MS-B86bl predicts that L12 PtPd3 (Pm-3m) (-1% biaxial strain in the (001) plane) has a near-Fermi-level density of states (DOS, window half-width ≈ 0.2 eV) of 1.761 states/eV per atom, a strain energy of 1.600 meV/atom and a mean biaxial stress (tension positive) of -2.025 GPa. LDA predicts that Bi<sub>4</sub>Mg<sub>4</sub>RbCs<sub>3</sub> (I4mm, #107) (remark: doubtful: it includes the strain energy of another functional's geometry) has an excess enthalpy over a mechanical mixture of P4/nmm CsMgBi and P4/nmm RbMgBi of 1.863 meV/atom. OFR2 predicts that PbInScCl<sub>6</sub> (P312, #149) (using the ScInPbBr<sub>6</sub> cell parameters) has a calculated smallest valence-to-conduction band gap at the same k-point of 3.549 eV. HSE06 predicts that SnLiCsBr<sub>6</sub> (P312, #149) has a D<sub>calc</sub> of 3.511 g cm⁻³, an average nearest-neighbor distance ⟨d<sub>NN</sub>⟩ of 2.752 Å, a unit-cell parameter a of 7.008 Å, a c of 8.207 Å and an average distance from Br to its 2 nearest neighbors of 2.689 Å. SCAN gives AlTlCu<sub>2</sub>Se<sub>4</sub> (I-42m, #121) a formation energy of -0.48 eV atom⁻¹. MS0 predicts that Ga<sub>3</sub>BaSi (I4mm, #107) has a formation energy of -0.34 eV atom⁻¹. optPBE-vdW gives davemaoite (CaSiO<sub>3</sub>) (Pm-3m, #221) (remark: without LO-TO splitting) a top zone-centre optical mode of 698 cm⁻¹. When AlP (cubic, F-43m) is measured, the density is 2.4 g/cm³ (300 K). r2SCAN gives AlP (P4<sub>2</sub>/mnm, #136) a unit-cell parameter a of 6.634 Å, a c of 3.893 Å, a D<sub>calc</sub> of 2.247 g cm⁻³, an average nearest-neighbor distance ⟨d<sub>NN</sub>⟩ of 2.352 Å, a smallest first-neighbour distance of phosphorus of 2.352 Å and a longest P–neighbour distance in the first coordination sphere of 2.386 Å. PBEsol gives Al<sub>2</sub>Cu<sub>2</sub>Te<sub>3</sub>S (C2, #5) (remark: without LO-TO splitting) a top zone-centre optical mode of 383 cm⁻¹. SevenNet-l3i5 (machine-learned potential) gives Ba2AgGa (R3m) a mean atomic volume of 45.5 Å³/atom. HSE06 gives K2Na2TiTe4 (C222) (+2% biaxial strain in the (100) plane, other dimensions held) a calculated smallest valence-to-conduction band gap at the same k-point of 2.276 eV, a strain energy of 1.558 meV/atom and a mean biaxial stress (tension positive) of 0.288 GPa. BEEF-vdW predicts that hexagonal Sb<sub>2</sub>Te ((0001) plane strained biaxially by +2%) has a mean atomic volume of 34.6 Å³/atom. WC gives MgSr<sub>2</sub>As<sub>2</sub> (Cmc2<sub>1</sub>, #36) a formation energy of -1.18 eV atom⁻¹. SCAN gives Ge<sub>2</sub>SeTe (Pmm2, #25) a formation energy of -0.09 eV atom⁻¹. r2SCAN gives AlCuSSe (I2<sub>1</sub>2<sub>1</sub>2<sub>1</sub>, #24) a D<sub>calc</sub> of 4.202 g cm⁻³, an average nearest-neighbor distance ⟨d<sub>NN</sub>⟩ of 2.312 Å, a unit-cell parameter a of 5.434 Å, a lattice constant b of 5.445 Å, a c of 10.77 Å and a mean distance between the copper site and the 4 closest atoms of 2.366 Å. r2SCAN predicts that Pt<sub>4</sub>WHf (Pmmm, #47) (remark: without LO-TO splitting) has a top zone-centre optical mode of 180 cm⁻¹. vdW-DF-cx gives Ba<sub>4</sub>SbTe<sub>2</sub>I (I4/mmm, #139) a min. optical phonon freq. at Γ (imag. as negative) of 35.74 cm⁻¹. Experiment gives Si (diamond cubic, Fd-3m) a highest zone-centre phonon of 520.4 cm⁻¹ (Raman spectroscopy). PBEsol predicts that open-framework Si (Si24) (remark: without LO-TO splitting) has a top zone-centre optical mode of 528 cm⁻¹. HSE06 gives CdAgICl<sub>2</sub> (Cm, #8) a calculated bandgap of 2.52 eV. WC predicts that YLaO<sub>2</sub>F<sub>2</sub> (P4mm, #99) (remark: doubtful: it includes the strain energy of another functional's geometry) has an excess enthalpy over a mechanical mixture of P4/nmm YOF and P4/nmm LaOF of 25.75 meV/atom. PET-OMat-S (machine-learned potential) gives AlGa<sub>2</sub>PAs<sub>2</sub> (P3m1, #156) ((0001) plane strained biaxially by +1.5%) a strain energy of 4.926 meV/atom and a mean biaxial stress (tension positive) of 2.237 GPa. In the lab, unstrained SrFeO3 (Pm-3m) shows a saturation moment per atom of 0.7 μB (in a saturating field, 4 K, pulsed-field magnetization along [111]). r²SCAN+rVV10 gives cubic perovskite SrFeO3 (Pm-3m) (+3% biaxial strain in the (110) plane) a net spin moment of 0.80 Bohr magnetons per atom. HSE06 gives VCdInBr<sub>6</sub> (P312, #149) a mean atomic volume of 29.4 Å³/atom. r²SCAN+D3(BJ) predicts that PtNiS4 (P2/m) has a formation energy of -0.45 eV atom⁻¹.